Simulation summary

At the DFT-HSE06 level, a neutral Mg-on-Si antisite (site 2 of 3) in Mg3GeSi4N8 (C2) (32-atom cell, from the pure elements) (remark: doubtful: it includes the strain energy of another functional's geometry) shows a formation energy E_f of 0.06 eV.

According to PBEsol+D3(BJ), PbCa4GeO8 (#65) has a calculated bandgap of 1.80 eV.

According to vdW-DF3-opt1, AlCu3 (#12) (remark: doubtful: the k-mesh, or the interpolation on it, may be too coarse) has a DOS within ~0.4 eV of E_F of 0.273 states/eV per atom.

According to DFT-PBEsol, Al2SiS (#122) has a V/N of 21.6 Å³/atom.

According to DFT-r2SCAN, AgNa2Cl3 (#69) has a V/N of 21.8 Å³/atom.

At the MACE-MPA-0 (machine-learned potential) level, GaCoFe4 (#8) shows a bulk elastic modulus of 185 GPa.

According to HISS, the (0001) surface of PdCu3 (P63/mmc) (8.4 Å film) (remark: doubtful: it includes the strain energy of another functional's geometry) has an E_surf of 1.33 J m-2.

At the HSEsol level, a Zn_{Si} center in Pd5Y2Si2 (#123) (1 in 8) shows a DOS within ~0.4 eV of E_F of 0.285 states/eV per atom.

According to PET-OMat-S (machine-learned potential), a (100)-oriented Ni2CoMo surface (#139) (3.5 Å film) has an E_surf of 2.53 J m-2.

At the PBEsol+D3(BJ) level, a Sb_{Mg} center in MgCaLi2Cl6 (#146) (1 in 4) (remark: doubtful: it includes the strain energy of another functional's geometry) shows a ΔE_sub of 5.05 eV.

At the DFT-HSE06 level, the (110) surface of Ag4Cu (C2/c) (8.7 Å film) (remark: doubtful: it includes the strain energy of another functional's geometry) shows an E_surf of 0.94 J m-2.

At the DFT (LDA) level, a neutral V_{N} center in InSc2N (#63) (32-atom cell) shows a DOS within ~0.4 eV of E_F of 0.610 states/eV per atom.

At the mBEEF level, a neutral V_{Se} center in AuSc4SeS2 (#10) (32-atom cell, from the pure elements) (remark: doubtful: it includes the strain energy of another functional's geometry) shows a formation energy E_f of 3.60 eV.

At the DFT-PBEsol level, Sn2SiGe5C2 (#8) shows a formation energy per atom of 0.47 eV per atom.

At the DFT-r2SCAN level, a (010)-oriented AlGa3BAs5 surface (#8) (3.9 Å film) shows a CBM depth below vacuum of 3.70 eV.

According to DFT-PBEsol, a (11-20)-oriented Sn2Pd3Sc2 surface (#160) (6.8 Å film) has a DOS within ~0.2 eV of E_F of 0.590 states/eV per atom.

At the DFT-PBEsol level, a (110)-oriented CsCl-type CdLu surface (7.7 Å film) shows a DOS within ~0.2 eV of E_F of 0.930 states/eV per atom.

At the DFT-HSE06 level, the (10-10) surface of Ti3Cu4Si2 (P-62m) (5.2 Å film) shows a calculated bandgap of 0.00 eV.

According to DFT-HSE06, SnSrO3 (#63) has a V/N of 13.2 Å³/atom. Experiment gives SnSrO3 (Pnma) a volume of 13.13 Å³/atom (diffraction).

According to DFT-r2SCAN, a (100)-oriented Zr3SiO surface (#63) (3.5 Å film) has a DOS within ~0.2 eV of E_F of 0.493 states/eV per atom.

At the DFT-r2SCAN level, a (11-20)-oriented SnGaHf4N2 surface (#187) (6.4 Å film) shows an E_surf of 1.73 J m-2.

At the DFT-PBEsol level, a (001)-oriented Pb2Lu surface (#139) (11.0 Å film) shows an electron work function of 4.36 eV.

According to EAM (force field), Pd7Pt2 (#162) has a bulk elastic modulus of 215 GPa.

At the DFT-HSE06 level, the (10-10) surface of Ru5Ni (R32) (4.0 Å film) shows an electron work function of 4.28 eV.